Simulation summary

DFT-r2SCAN predicts that a substitutional O impurity at the N site in tetragonal Y2ScAlN4 [I-4] (25% O) has a unit cell dimension a of 5.022 Å, a c lattice constant of 9.494 Å, an average bond length at the dopant site (4 nearest neighbors) of 2.181 Å and a ΔV/V (per-atom volumes) of -0.441 %.
DFT-PBEsol gives a substitutional Zr impurity at the Ti site in L12 TiPt3 (1 in 8) a density of states within about 0.4 eV of the Fermi energy of 0.663 states/eV per atom.
DFT-PBEsol predicts that orthorhombic Ni8InSn2 [Immm] has an atomic volume of 13.3 Å3/atom.
DFT-PBEsol gives a substitutional Sn impurity at the In site in tetragonal CrPt6In [P4/mmm] (1 in 4) a density of states within about 0.4 eV of the Fermi energy of 0.918 states/eV per atom, a spin polarisation near the Fermi level of 45.19 %, a total magnetic moment per cell of 9.843 μB and a largest local spin magnetic moment μ_spin of 2.553 μB.
DFT-r2SCAN predicts that a substitutional Co impurity at the Ag site (site 1 of 2) in tetragonal BeAg2SiSe4 [I-4] (1 in 10) has an energy of substitution of 1.13 eV.
DFT-PBEsol predicts that a neutral vacancy on the C sublattice (next to 3 Nb and 3 Ti) in rhombohedral Ti3Nb2Al2C3 [R-3m] (40-atom cell, from the pure elements) has an E_form of 2.24 eV.
DFT-HSE06 predicts that a neutral Br-on-Cl antisite in Cs3ClBr2 [P-3m1] (24-atom cell) has a calculated largest Eg near the Fermi energy of 5.571 eV and a calculated energy gap between occupied and unoccupied states of 5.571 eV.
DFT-PBEsol predicts that a (100) film of YCu2Si2 (about 8 Å thick, with Ni for the outermost Cu) has a density of states within about 0.2 eV of the Fermi energy of 0.681 states/eV per atom.
PBEsol+SOC gives a rock-salt SnSe(001) slab (14.9 Å film) an electron affinity χ of 4.01 eV. Experimentally, SnSe (orthorhombic (GeS-type, Pnma)) has an electron affinity of 4.03 eV ((100) face, photoemission plus optical absorption).
PET-OMat-S (machine-learned potential) predicts that a neutral Al-on-In antisite in orthorhombic In2Al2P3As [Fmm2] (32-atom cell, from the pure elements) has an E_form of -0.69 eV.
DFT-HSE06 predicts that tetragonal Y2SiSe [I41/amd] has a density of states within about 0.2 eV of the Fermi energy of 0.104 states/eV per atom.
DFT-r2SCAN predicts that Fe substituting for In in Pd3In [Pm-3m] (1 in 8) has an energy of substitution of 1.35 eV.
DFT-r2SCAN predicts that a tetragonal LaRhNiAl2(100) slab [P4/nmm] (8.5 Å film) has a work function of 3.76 eV.
DFT-r2SCAN gives orthorhombic Rb2PdBrCl2I [Amm2] an electron band mass of 0.75 m₀.
HISS predicts that orthorhombic ScMnGe [Pnma] (remark: not the ground state) has a calculated electronic band gap of 0.00 eV.
OFR2 gives Sb substituting for Al in Pt3Al [I4/mcm] (1 in 8) (remark: doubtful: it includes the strain energy of another functional's geometry) an energy of substitution of 2.01 eV.
PET-MAD-S 1.6 (machine-learned potential) gives a substitutional Pb impurity at the Sb site in hexagonal Ca6NiSb2 [P-62m] (1 in 12) an energy of substitution of 1.20 eV.
DFT-PBEsol predicts that monoclinic Fe3Co3NiPt [C2/m] has a net magnetization of 1.71 μ_B/atom.
r2SCAN+D3(BJ) predicts that a substitutional Ta impurity at the W site (site 2 of 2) in monoclinic W2TiMoSe8 [Cm] (1 in 4) has a unit cell dimension a of 26.34 Å, a lattice constant b of 3.352 Å, a c lattice constant of 5.850 Å, an average bond length at the dopant site (6 nearest neighbors) of 2.564 Å and a ΔV/V (per-atom volumes) of 0.992 %.
rev-vdW-DF2 gives a neutral Y-on-Ag antisite in YAgAl [P-6m2] (36-atom cell, from the pure elements) (remark: doubtful: it includes the strain energy of another functional's geometry) an E_form of 1.45 eV.
DFT-HSE06 gives orthorhombic Pt3Sn2 [Pnma] a density of states within about 0.4 eV of the Fermi energy of 0.277 states/eV per atom.
DFT-PBEsol gives a rhombohedral Ta7V6(10-11) slab [R-3m] (12.9 Å film) a work function of 4.13 eV.
DFT-PBEsol gives the (010) surface of LiVTiSe4 [Cm] (5.2 Å film) a work function of 5.22 eV.
rVV10 gives a two-dimensional structure of trigonal Li2PtBr6 [P-31m] (3 layers) an ionization potential (IP) of 6.92 eV.